Simulation summary

orthorhombic Mo2NbTi (Imm2), (010) face, thickness t = 4.4 Å / DFT (PBE) (remark: doubtful: it includes the strain energy of another functional's geometry) / surface energy 2.4 J m-2
FLi / DFT (PBE) / unit-cell edge length a 4.059 Å / ρ 2.576 g/cc / average nearest-neighbor distance ⟨dNN⟩ 2.030 Å / average distance between Li and its 6 nearest neighbours 2.030 Å; vs experiment: a = 4.02 Å (X-ray diffraction), density = 2.638 g/cm³ (NaCl structure)
orthorhombic Se8TiZr3 (Pmm2), 2D slab, layer number N = 1 / PBE+D3(BJ) / energy of cleavage 0.4 J m-2
beta-HgS (F-43m) / PET-OMAD-S (machine-learned potential) / volume per atom 25 Å³/atom; vs experiment: volume = 25.05 Å³/atom (diffraction)
InAlO3 (R3c) / DFT (PBEsol) / C13 95.99 GPa / C33 255.5 GPa / C44 93.91 GPa
tetragonal S2Si, neutral S antisite on the Si site, 24-site supercell / HSE06@PBE / calculated largest eigenvalue gap in the neighborhood of the Fermi level 1.543 eV / calculated electronic gap between occupied and empty levels 1.543 eV
Sc4AlInN6 (C2/m), (010) surface, 9.4 Å film / DFT (PBEsol) / average nearest-neighbor distance ⟨dNN⟩ 2.067 Å / slab thickness between the outermost nuclei 7.706 Å / shortest interatomic distance d_min 1.946 Å
BiKS2, (11-20)-oriented slab, around 10 Å in thickness / WC / E_vac − E_CBM 3.0 eV
AgInS2 (Pna21), (010) surface, 8.2 Å film / DFT (PBEsol) / valence band maximum below the vacuum level 5.9 eV
rhombohedral HgMgTe2 (R3m) / revTPSS (remark: doubtful: it includes the strain energy of another functional's geometry) / formation energy per atom -0.5 eV per atom
trigonal Si6Ti6VW3 (P312) / PET-MAD-S 1.6 (machine-learned potential) / formation energy per atom -0.7 eV per atom
monoclinic S4SnZr (P2/m), 2D slab, 2 layers thick / PBE+D3(BJ) / valence band maximum below the vacuum level 6.5 eV
antiferrodistortive O3SrTi / DFT (PBE) / formation energy per atom -3.2 eV per atom; vs experiment: O3SrTi (Pm-3m): formation enthalpy = -398.9 kcal/mol, or -3.46 eV/atom
wurtzite CdTe (P6_3mc), (11-20) face, thickness t = 9.4 Å / HSE06@PBE / calculated minimum direct energy gap 2.205 eV; vs experiment: CdTe (P63mc): band gap = 1.47 eV (film, UV-Vis absorption)
Rb2Ca2Cl5Br (Cmmm) / SCAN (remark: doubtful: it includes the strain energy of another functional's geometry) / formation energy per atom -2.5 eV per atom
rhombohedral LiMoNaO6Ti (R3) / rSCAN (remark: doubtful: it includes the strain energy of another functional's geometry) / energy relative to the composition-weighted average of Li2TiMoO6 and Na2TiMoO6 in their R3 forms 18.63 meV/atom